With r2SCAN, we obtain for Pt1 Sr2 Zn3 (Fmmm) a spectral width of the hyperbolic region of 0.00 eV, a chroma of 11, a L* of 83, a CIELAB red–green component of -5, a b* of 9 and a smallest eigenvalue of the plasma frequency tensor of 3.37 eV.

Calculations on Ba2 Co1 Cu2 O2 S2 (I4/mmm) with r2SCAN yield an atomic volume of 17.3 A^3/atom.

With r2SCANh, we obtain for Th2S3-type Ti₂O₃ an atomic volume of 8.9 A^3/atom. Measurements on Ti2O3 (R-3c) find a volume of 10.44 Å³/atom (diffraction).

With r2SCAN, we obtain for C1 N1 Th2 (R3̄m) a rigidity modulus of 88 GPa and an E of 226 GPa.

Calculations on Ge2 Li1 N3 (Cmc2₁) (temperature: 300) with Boltzmann equation in the hybrid HSE06 yield an average κL at 300 K (HSE06, BTE) of 48.14 W m-1 K-1, a smallest eigenvalue of κ_lat (HSE06, phonon BTE, T = 300 K) of 37.63 W m-1 K-1, a ratio of maximum to minimum directional lattice thermal conductivity at 300 K from the Boltzmann transport equation with HSE06 of 1.51, a mean frequency-normalised phonon linewidth at 300 K from HSE06 Boltzmann transport of 0.45 % and a κC/(κP + κC) at 300 K (phonon BTE, HSE06) of 0.41 %.

Calculations on Ba3 Ga1 N3 (P6₃/m) with AMSET without the carriers' screening of phonons (r2SCAN's bands fitted to HSE06's, with spin-orbit coupling) yield a Fröhlich scattering fraction for holes in the impurity-free crystal at 900 K of 98 %, an AMSET p-type PF_best/PF_worst at 900 K and the optimal doping for the best axis of 14.3, a (S²σ)_max for hole doping along the highest-PF axis (AMSET, T = 900 K) of 17.7 μW/(cm K²), an AMSET electrical conductivity at 900 K for a hole concentration of 10¹⁹ cm⁻³ of 3 S/cm and an AMSET-calculated mobility at 900 K for a hole concentration of 10¹⁹ cm⁻³ of 2 cm² V⁻¹ s⁻¹.

Calculations on Cu2Ga2SeS3 (C2) with HSE06 yield a theoretical smallest direct gap of 1.94 eV, a theoretical band-gap energy (incl. SOC) of 1.93 eV, a theoretical density of 4.65 g/cc and a formation energy with respect to competing phases of 5 meV/atom. When CuGaS1.5Se0.5 (alloy, I-42d) is measured, the optical gap is 2.14 eV (temperature not clearly stated, probably 77 K, absorption) and the optical gap is 2.14 eV (absorption).

With Ziman's formula (on r2SCAN's electron-phonon coupling, with PBEsol's spin-orbit correction), we obtain for La2 Pd6 Sb1 (C2/m) a (1/ρ)(dρ/dT) of the phonon-limited resistivity at 300 K in r2SCAN with any SOC correction of 0.344 % per K.

Calculations on Al1 O3 Sc1 (R3̄) with DD-RSH-CAM yield a theoretical Eg^dir − Eg (DD-RSH-CAM) of 0.12 eV.

With r2SCAN, we obtain for Ge3 Mo5 (I4/mcm) a bulk modulus of 231 GPa.

Calculations on Mn1 Se4 Sn1 Tl2 (I4̄2m) with r2SCAN+rVV10 yield a lowest optical phonon frequency of 25 cm^-1.

Calculations on O3 Sr1 Zr1 (Pnma) with PBE0 yield a theoretical smallest direct gap of 6.12 eV, a theoretical band-gap energy (incl. SOC) of 6.09 eV, a theoretical density of 5.46 g/cc and a formation energy with respect to competing phases of -36 meV/atom. In the lab, O3 Sr1 Zr1 (Pnma) shows a density of 5.48 g/cm³.

With r2SCAN, we obtain for Al1 Cu1 Se4 Si1 (I4̄) an atomic volume of 23.2 A^3/atom.

With r2SCAN, from the optical spectrum, we obtain for B12 Ba1 Na1 (Fm3̄m) a Drude plasma frequency of 3.62 eV.

With Meep, on r2SCAN, we obtain for Gd1 O4 Pt2 (I4₁/a) a wire-grid polarizer extinction ratio at 248 nm of 15.4 dB and a TM transmittance of the wire-grid polarizer at 248 nm of 55 %.

With r2SCAN, we obtain for calcite-type GaBO₃ a theoretical density of 4.98 g/cc, a formation energy with respect to competing phases of -28 meV/atom and a cohesive energy (E_coh) of 5.85 eV atom⁻¹.